Calculated properties

Formula; Symmetry; Case; Method; Remark; Result; lab value
white tin (tin); -; uniaxial strain ε = -1% along [001]; HSE; -; lowest Γ-point phonon frequency excluding acoustic modes (imaginary reported as negative) 46.25 cm-1; -
carbon dioxide; No. 136; -; rSCAN; -; calculated minimum vertical band gap 7.500 eV; -
AlIn₂As₃; No. 156; -; HSE; -; calculated minimum vertical band gap 0.993 eV; -
W₁₀MoNb; No. 2; -; GGA-PBEsol; -; "average DOS within approximately ±0.4 eV of the Fermi level 0.456 states/eV per atom; shear modulus (VRH average) 148.9 GPa; Young's modulus (Voigt–Reuss–Hill average) 384.6 GPa; Voigt-Reuss-Hill Poisson ratio ν_VRH 0.291; longitudinal sound speed in the polycrystalline material 5.335 km/s; transverse acoustic velocity vT in polycrystalline form 2.894 km/s"; -
CaMg2Sb2; P-3m1; at 2 GPa; PET-OMAD-S (machine-learned potential); -; "elastic stiffness coefficient c44 33.18 GPa; Voigt-Reuss-Hill Poisson ratio ν_VRH 0.250; longitudinal sound speed in the polycrystalline material 4.585 km/s; transverse acoustic velocity vT in polycrystalline form 2.647 km/s; Debye temperature from elastic constants 293.6 K"; CaMg2Sb2 (P-3m1) at ambient pressure: longitudinal speed of sound 4.33 km/s (polycrystal), transverse speed of sound 2.716 km/s (polycrystal)
ordered Hg₀.₂₅Zn₀.₇₅O; No. 115; -; BLYP; without LO-TO splitting; highest optical phonon frequency at Γ 475 cm-1; -
In₂TiZr₃C₂; No. 156; -; HSE; -; average DOS within approximately ±0.2 eV of the Fermi level 0.219 states/eV per atom; -
Ni₃Co₂Ti₃; No. 189; -; r²SCAN; -; average DOS within approximately ±0.2 eV of the Fermi level 0.848 states/eV per atom; -
wolframite nickel tungstate; -; +3% biaxial strain parallel to (100), zero out-of-plane strain; r²SCAN; "not the ground state; without LO-TO splitting"; highest optical phonon frequency at Γ 846 cm-1; unstrained NiWO4 (wolframite, monoclinic, P2/c): highest zone-centre phonon 891 cm⁻¹ (powder, Raman)
chalcopyrite CuAlS2; I-42d; +3% uniaxial strain along [001]; mBEEF; -; "strain energy 2.762 meV atom⁻¹; stress along the uniaxial loading direction (positive for tension) 1.653 GPa"; -
SnCuPdAg; No. 119; -; r2SCAN+SOC; -; "average DOS within approximately ±0.2 eV of the Fermi level 0.345 states/eV per atom; mean carrier speed at the Fermi energy 9.526 10⁵ m/s"; -
gallium; No. 166; -; HSE; without LO-TO splitting; highest optical phonon frequency at Γ 280 cm-1; Ga (Cmce): highest zone-centre phonon 246 cm⁻¹ (Raman scattering)
InZnMoF₆; No. 149; -; LDA; -; calculated bandgap energy 1.14 eV; -
Cs2KRbS2; P-4m2; -; PBEsol+D3(BJ); -; formation energy per atom -1.18 eV/atom; -
Al₂Ga₂As₃Sb; No. 5; under biaxial strain of -1% in the (001) plane; mBEEF; -; mean atomic volume 24.0 Å^3/atom; -
Al₂Ag₂La; No. 139; under 6 GPa pressure; PBEsol+SOC; -; mean atomic volume 19.6 Å^3/atom; -
PdV₅; No. 65; uniaxial strain ε = -0.75% along [001]; MS-B86bl; -; average DOS within approximately ±0.2 eV of the Fermi level 0.906 states/eV per atom; -
WNbC; No. 129; -; GGA-PBEsol; -; ρ(300 K) 24.2 μΩ cm; -
GaCuLi₂F₆; No. 12; -; r²SCAN; -; mean atomic volume 11.4 Å^3/atom; -
La2Zr2BiPb; Imma; -; HSE; -; mean atomic volume 29.6 Å^3/atom; -
Y₄Sr₃O₉; No. 146; -; r²SCAN; -; static dielectric constant κ 16.0; -
ZnLaAsN; No. 160; -; r2SCAN+D3(BJ)-ATM+SOC; -; formation energy per atom -0.89 eV/atom; -
Ba2Sr2As2O; I4/mmm; -; GGA-PBEsol; -; lowest Γ-point phonon frequency excluding acoustic modes (imaginary reported as negative) 56.19 cm-1; -
Cd3SSe2; Cmc21; -; GGA-PBEsol; doubtful; mean atomic volume 26.9 Å^3/atom; -
BaY2Ag3; P4/mmm; -; r²SCAN; -; ρ(300 K) 29.4 μΩ cm; -
Al₆Si₅; No. 167; under biaxial strain of -2.4% in the (0001) plane; DD-RSH-CAM; -; calculated bandgap energy 0.48 eV; -
InSc₂YN₄; No. 111; -; r²SCAN; -; "relative permittivity εr (electronic contribution, averaged over directions) 6.201; n_avg (long-wavelength limit, mean over directions) 2.490; birefringence (ne − no) 0.017"; -
aluminum nitride; No. 160; -; HSE; -; calculated bandgap energy 5.15 eV; AlN (2H, P63mc): band gap 6.2 eV (direct)
ZnPbTe2; P-4m2; -; GGA-PBEsol; doubtful: the cell and its end members may not have kept one structure; mixing energy relative to ZnTe and PbTe in the F-43m structure 65.58 meV atom⁻¹; -
O1-NiO2; P-3m1; -; DD-r2SCANH; -; calculated minimum vertical band gap 2.040 eV; -
VZr₄HfN₆; No. 156; -; N12; "not the ground state; doubtful"; mean atomic volume 11.1 Å^3/atom; -
HgPb₂O₂I₂; No. 12; -; rVV10; -; formation energy per atom -1.01 eV/atom; -